DFT results

According to MS2, HfTaNbC3 in I4mm (remark: doubtful: it includes the strain energy of another functional's geometry) has an E_f of -0.72 eV atom⁻¹. At the r2SCAN meta-GGA level, SnCu2Sb in P-6m2 shows an E_f of 0.01 eV atom⁻¹. At the MACE-MPA-0 (machine-learned potential) level, anatase TiO2 shows an E_f of -3.21 eV atom⁻¹. As measured, it has a formation enthalpy of -939.7 kJ/mol (anatase, 298 K). According to DFT-LDA, WMoCV in P3m1 has an E_f of 0.18 eV atom⁻¹. At the DFT (PBEsol) level, TaMoN in R3m shows an E_f of -0.60 eV atom⁻¹. At the DFT (PBEsol) level, TiMoC in P3m1 shows an E_f of -0.52 eV atom⁻¹. At the DFT (PBEsol) level, LaSi2Ge2 in P-3m1 shows an E_f of -0.30 eV atom⁻¹. According to DFT (PBEsol), ZrPtGe in F-43m has an E_f of -1.03 eV atom⁻¹. According to DFT (PBEsol), Zr3V in Fm-3m has an E_f of 0.18 eV atom⁻¹. At the DFT (PBE) level, AgCu2Al in P-6m2 shows an E_f of 0.18 eV atom⁻¹. At the DFT (PBE) level, Ru2RhNi in P3m1 shows an E_f of 0.04 eV atom⁻¹. According to DFT-LDA, delta-Al3Ni2 has an E_f of -0.65 eV atom⁻¹. In the lab, it shows a formation enthalpy of -282.42 kJ/mol, or -0.58542 eV/atom (298 K). According to PET-OMAD-S (machine-learned potential), Zn2HgSeTe2 in I-4m2 has an E_f of -0.37 eV atom⁻¹. According to DFT (PBE), TiAgCu2 in I-4m2 has an E_f of 0.06 eV atom⁻¹. According to vdW-DF-cx, HfNiSi in F-43m has an E_f of -0.82 eV atom⁻¹. According to DFT (PBEsol), Cu3Au-type Ag3Au has an E_f of -0.05 eV atom⁻¹. At the DFT (PBEsol) level, TiWPtCu in P4mm shows an E_f of -0.17 eV atom⁻¹. According to PET-OMAD-S (machine-learned potential), ordered Sc0.5Al0.5N in P3m1 has an E_f of -1.55 eV atom⁻¹. According to r2SCAN meta-GGA, TaSiC2 in P3m1 has an E_f of 0.00 eV atom⁻¹. According to r2SCAN+rVV10, ScGaAlN3 in P3m1 has an E_f of -1.32 eV atom⁻¹. At the MS2 level, InMgBi in P4/nmm shows an E_f of -0.10 eV atom⁻¹. At the DFT-LDA level, CdP2O6 in P-31m shows an E_f of -2.24 eV atom⁻¹. At the PET-OMAD-S (machine-learned potential) level, TiPdSi in F-43m shows an E_f of -0.69 eV atom⁻¹. According to PET-OMAD-S (machine-learned potential), BAl2As3 in P3m1 has an E_f of -0.10 eV atom⁻¹. According to PET-OMAD-S (machine-learned potential), K4HI3 in Pm-3m has an E_f of -1.18 eV atom⁻¹. At the PBEsol+D3(BJ) level, AlSb shows an E_f of -0.04 eV atom⁻¹. Experimentally, it has a formation enthalpy of -50.4 kJ/mol (298 K, tabulated standard enthalpy). At the DFT (PBE) level, TiWN in P3m1 shows an E_f of -0.92 eV atom⁻¹. According to DFT (PBE), B3N2P in I-4m2 has an E_f of -0.50 eV atom⁻¹. According to r2SCAN meta-GGA, TaScS2 in P-6m2 has an E_f of -1.13 eV atom⁻¹. At the DFT (PBEsol) level, EuGe2-type CaSi2 in P-3m1 shows an E_f of -0.41 eV atom⁻¹. Experiment gives CaSi2 (C12, R-3m) a formation enthalpy of -151 kJ/mol, or -0.522 eV/atom (298 K). According to DFT (PBEsol), TaNbC in P3m1 (superlattice period 1 + 1) has an E_f of -0.61 eV atom⁻¹. According to DFT (PBEsol), ordered Mg0.5Zn0.5Se in P3m1 has an E_f of -0.92 eV atom⁻¹.